LiScGe2O6 (P21/c): calculated and measured properties

Bulk modulus. Calculations give 88 GPa with DFT-r2SCAN. Experiment gives 85.6 GPa (single crystal, single-crystal X-ray diffraction in a diamond-anvil cell).